Computed values

Measurements on KBr (Fm-3m) find a band gap of 7.4 eV. r2SCAN0 gives B2 potassium bromide a calculated minimum direct band gap of 6.826 eV. Measurements on NbNO (P21/c) find a band gap of 2.1 eV (film). GW (G₀W₀@PBEsol) predicts that NbNO [I4_1md, no. 109] has a calculated minimum direct band gap of 2.275 eV.